| Formula | Symmetry | System | Method | Remark | Result | experiment |
|---|---|---|---|---|---|---|
| HfCl4 | P2/c | - | PBE+D3(BJ) | without LO-TO splitting | top optical phonon 385 cm-1 | - |
| CuO | No. 131 | uniaxial [001] strain of +2.4% | CHGNet 0.3.0 (machine-learned potential) | - | volume 11.2 Å³/atom | unstrained CuO (C2/c): volume 10.13 Å³/atom (diffraction) |
| Ni₆PtMn | No. 225 | - | PET-OMat-S (machine-learned potential) | - | energy of formation -0.10 eV/atom | - |
| Sr2BN2Br | R-3m | - | HSE06@PBE | - | computed band gap 3.56 eV | - |
| H | No. 139 | uniaxial [001] strain of +2.4% | r2SCAN+D3(BJ) | doubtful: it relaxed to a cell whose proportions differ from the given one's by over 8% | volume 8.6 Å³/atom | - |
| Al₂GaScSe₆ | No. 146 | - | DFT-PBEsol | - | energy of formation -0.89 eV/atom | - |
| β-SnS | - | - | DFT-r2SCAN | doubtful: it includes the strain energy of another functional's geometry | energy relative to the Pnma structure 26.30 meV/atom | - |
| RuZrMo4N6 | P3m1 | -2% uniaxial strain along [1-100] | DFT-PBE | - | volume 10.3 Å³/atom | - |
| Sn₂SSe | No. 25 | uniaxial [001] strain of -1.5% | DFT-PBE | - | lattice constant a 4.227 Å; lattice constant b 5.968 Å; lattice constant c 4.233 Å; density 5.419 g/cm³; mean distance to the nearest neighbour 2.868 Å; shortest distance from Sn to its first shell of neighbours 2.790 Å | - |
| CoAs | No. 62 | (001) plane strained biaxially by -1.5% | SevenNet-l3i5 (machine-learned potential) | - | volume 13.3 Å³/atom | unstrained CoAs (Pnma): volume 13.52 Å³/atom (diffraction) |
| GaAl₂NAs₂ | No. 156 | - | DFT-PBE | - | energy of formation -0.26 eV/atom | - |
| SnPb₄Se₅ | No. 139 | (001) plane strained biaxially by -1.2% | GFN1-xTB (tight binding) | - | volume 24.6 Å³/atom | - |